Calculated properties

As<sub>2</sub>NiO<sub>6</sub>Sn (#146) | r2SCAN+rVV10 | E<sub>f</sub>: -1.4 eV per atom
sodium manganese molybdenum nitride NaMnMoN<sub>3</sub> (#9) | a study of an altermagnet's splitting in HSE06 (with r2SCAN's k-mesh correction) | HSE06 mean altermagnetic band splitting: 0.078 eV
silver cobalt fluoride AgCoF<sub>3</sub> (#148) | hybrid DFT (HSE06) | bandgap calculated with the HSE06 hybrid functional: 2.79 eV
Ba2YReO6 (Fm-3m) | DFT (r2SCAN) | volume per atom: 15 A^3/atom; vs measured: Ba2YReO6 (P21/c): volume 14.68 Å³/atom (diffraction)
Cs<sub>2</sub>Tl<sub>2</sub>Pb intermetallic (#87) | DFT (PBE) | volume per atom: 52 A^3/atom
FO<sub>6</sub>U<sub>3</sub> (#12) | DFT (r2SCAN) | E<sub>f</sub>: -3.6 eV per atom
HfSnSe3 (Pnma) | r2SCAN+rVV10 | volume per atom: 27 A^3/atom
tungsten ruthenium boride WRuB<sub>4</sub> (#187) | DFT (PBE) | magnetization M: 0.0 μB per atom
bismuth copper sulfide Bi<sub>2</sub>Cu<sub>7</sub>S<sub>7</sub> (#156) | DFT (r2SCAN) | volumetric mass density: 6.07 g/cm³ | decomposition energy (negative if stable): 51 meV per atom | atomisation energy per atom: 3.54 eV per atom | density of states at the Fermi level: 0.27 per eV per atom
ScMnRh<sub>2</sub> intermetallic (#225) | DFT (PBE) | volume per atom: 15 A^3/atom
Gd(OH)<sub>3</sub>·H<sub>2</sub>O (#4) | r2SCAN+rVV10 | volume per atom: 8 A^3/atom
calcium manganese oxide CaMn<sub>7</sub>O<sub>12</sub> (#204) | DFT (PBE) | volumetric mass density: 5.09 g/cm³ | decomposition energy (negative if stable): 18 meV per atom | atomisation energy per atom: 5.14 eV per atom | density of states at the Fermi level: 0.29 per eV per atom